Simulation summary

crystal; symmetry; case; experimental value; theory; remark; highest zone-center phonon [cm⁻¹]
Ni2Ag2SnSb; P4mm; -; -; GGA-PBEsol; without LO-TO splitting; 206
MgZnS2; I-42d; +3% uniaxial strain along [110]; -; vdW-DF-cx; without LO-TO splitting; 343
Hg4 S1 Se1 Te2; #121; -; -; GGA-PBEsol; without LO-TO splitting; 234
H4 Lu2 S2 Sr1; #139; -0.5% uniaxial strain along [100]; -; GGA-PBEsol; without LO-TO splitting; 1102
Bi1 Lu2 O6 P1; #160; -; -; r²SCAN; without LO-TO splitting; 808
O8 Sc1 V2 Y1; #82; -; -; r2SCAN+D3(BJ)-ATM; without LO-TO splitting; 845
Cs1 H5 K2 Rb2; #12; -; -; GGA-PBEsol; without LO-TO splitting; 720
Mn2InSn; P4/mmm; -; -; HSE; "not the ground state; doubtful; without LO-TO splitting"; 163
antiperovskite Lu3AlC; -; -; -; GGA-PBEsol; without LO-TO splitting; 377
Au3 Se4 V1; #215; -0.75% biaxial strain in the (110) plane; -; PET-MAD-S 1.6 (machine-learned potential); without LO-TO splitting; 278
O1 Pd1 Ti2 Zr1; #140; -; -; GGA-PBEsol; without LO-TO splitting; 572
Ni1 Pt2 Ta1; #119; -; -; GGA-PBEsol; without LO-TO splitting; 203
Heusler VNi2Sn; -; -; -; GGA-PBEsol; without LO-TO splitting; 209
cubic perovskite CsYbCl3; -; +2.4% uniaxial strain along [110]; -; SG4; without LO-TO splitting; 234
Al1 Ta1; #63; -; -; HSE; without LO-TO splitting; 394
Pd2 Sb1 Sc1; #139; -; -; PET-MAD-S 1.6 (machine-learned potential); without LO-TO splitting; 213
As4 Ca3 Cu2 Mg2; #164; on the lattice of Sr3Mg2Cu2As4; -; r²SCAN; without LO-TO splitting; 278
GeTiO4; Cc; -1% biaxial strain in the (100) plane; -; SevenNet-0 (machine-learned potential); without LO-TO splitting; 982
CaFe2O4-type SrIn2O4; -; -3% biaxial strain in the (010) plane, other dimensions held; -; GGA-PBEsol; without LO-TO splitting; 636
In2 Na1 Rb1 Si2; #99; -; -; PET-OMat-S (machine-learned potential); without LO-TO splitting; 238
Cu1 La1 Y1 Zn1; #216; -; -; PBEsol+SOC; without LO-TO splitting; 136
Ag2 S4 W1; #121; +2% uniaxial strain along [100]; -; rVV10; without LO-TO splitting; 427
anatase-type SnO2; I41/amd; -; SnO2 (rutile, P42/mnm): highest zone-centre phonon 779.5 cm⁻¹ (powder, 80 K, Raman spectroscopy); r²SCAN; without LO-TO splitting; 753
1T-HfSe2; -; -2.4% biaxial strain in the (0001) plane; -; rVV10; without LO-TO splitting; 218